crystal	space group	case	functional	remark	result	experimental value
KBa2SbO5	Immm, #71	on the lattice of KBa2BiO5	G0W0+BSE	-	binding energy of the lowest direct exciton 0.736 eV; refractive index at 589 nm with excitons 1.904	-
Sn2Si3	R3m, #160	on the lattice of Ge2Si3	AM05	-	calculated band gap 0.00 eV	-
CaF2	Fm-3m, #225	-2% uniaxial strain along [110]	DFT-r2SCAN	-	volume 13.3 Å³ per atom	unstrained CaF2 (Fm-3m): volume 13.50 Å³/atom (100 K, diffraction)
Ca2SnGeSe4	P2/m	-0.75% biaxial strain in the (001) plane	AK13	-	mean electronic relative permittivity 8.300; long-wavelength refractive index (mean over directions) 2.881	-
KRbSrCd2S4	Cm, #8	-	SG4	-	energy of formation -1.10 eV per atom	-
Pd3WSe5	R3, #146	-	optB86b-vdW	-	density of states within about 0.2 eV of the Fermi level 0.477 states/eV per atom	-
CsYIn2I4Br2	P1, #1	-	DFT-PBEsol	-	lattice constant a 8.250 Å; lattice constant b 8.286 Å; lattice constant c 8.654 Å; density 4.192 g/cm³; mean distance to the nearest neighbour 3.037 Å; shortest distance from In to its first shell of neighbours 3.232 Å	-
HfSe2	R-3m, #166	at 2 GPa	rev-vdW-DF2	-	volume 24.2 Å³ per atom	-
SnSiP2	I-42d	-	DFT-r2SCAN	-	volume 21.7 Å³ per atom	-
Cs2SrSn2Se2S2	C2/m, #12	-	PET-MAD-S 1.6 (machine-learned potential)	-	energy of formation -1.28 eV per atom	-
Cd2HgSeTe2	Cm, #8	+1.12% shear strain between [001] and [010]	DFT-PBEsol	-	energy relative to the unstrained cell 0.230 meV/atom; shear stress 0.214 GPa	-
C5H3ClN2O2	P1, #1	-	HSE06+D3(BJ)	without LO-TO splitting	top optical phonon 3240 cm⁻¹	-
WReS3Te	P3m1, #156	+3.38% shear strain between [0001] and [1-100]	r2SCAN+D3(BJ)	-	mean distance to the nearest neighbour 2.451 Å; shortest distance from S to its first shell of neighbours 2.345 Å; longest distance from S to its first shell of neighbours 2.413 Å	-
Ag2CuAl3	Pm, #6	-	BLYP	-	calculated band gap 0.00 eV	-
LaZnSn2	P4/nmm, #129	-	DFT-HSE06	-	calculated band gap 0.00 eV	-
Sc5C3N	P6_3mc, #186	-	DFT-PBEsol	-	bulk modulus 125 GPa	-
MoZnAl2	I-4m2, #119	-	optPBE-vdW	-	lowest optical phonon at the zone centre (negative if imaginary) 138.9 cm⁻¹	-
MgMo2O4	Fd-3m, #227	-	DFT-r2SCAN	-	energy of formation -1.93 eV per atom	-
GaBAs2	R3m	at 7.5 GPa	DFT-r2SCAN	-	change in volume -6.712 %	-
RbLaSe2	R-3m, #166	-	vdW-DF	-	energy of formation -2.01 eV per atom	-
SO2Cl2	Fdd2, #43	-	PET-OMat-S+D3(BJ) (machine-learned potential)	-	volume 21.8 Å³ per atom	-
ZrAgGa	C2/m, #12	-	DFT-PBEsol	-	lowest optical phonon at the zone centre (negative if imaginary) 86.05 cm⁻¹; electron-phonon coupling constant λ 0.406; electrons' mean free path at 300 K 4.483 nm	-
Sb3Se2	I4/mmm, #139	-	DFT (LDA)	-	density of states within about 0.2 eV of the Fermi level 0.590 states/eV per atom	-
ZrS2	P6_3mc, #186	+3% uniaxial strain along [11-20]	r2SCAN+D3(BJ)	-	volume 23.4 Å³ per atom	-
Ru4GeSi3	R3, #146	-	PET-OMat-S (machine-learned potential)	-	shear modulus (Hill average) 82.79 GPa; Young's modulus (Hill average) 216.3 GPa; elastic constant C11 318.7 GPa; elastic constant C12 132.7 GPa; elastic constant C13 110.0 GPa; elastic constant C33 335.8 GPa	-
NbNi3Al4	Pm, #6	-	DFT-PBEsol	-	bulk modulus 149 GPa	-
Ru7Rh	Fmm2	-	DFT-r2SCAN	-	resistivity at 300 K 8.7 μΩ cm	-
Sn2In2Te5	P-3m1, #164	-	r2SCAN+rVV10	-	density 6.451 g/cm³; mean distance to the nearest neighbour 3.010 Å; lattice constant a 4.344 Å; lattice constant c 17.40 Å; mean distance from the In site to its 6 nearest neighbours 3.041 Å	-
BaAu2In2	I4/mmm	-	r2SCAN+SOC	-	energy of formation -0.66 eV per atom	-
Hf3Se5Te	P3m1, #156	-	rVV10	-	volume 26.7 Å³ per atom	-
RbK5P2	P3m1, #156	+1.5% biaxial strain in the (0001) plane	DFT-PBEsol	-	calculated smallest direct gap 0.275 eV	-
CsCP	R3m, #160	-	TM	-	energy of formation 0.50 eV per atom	-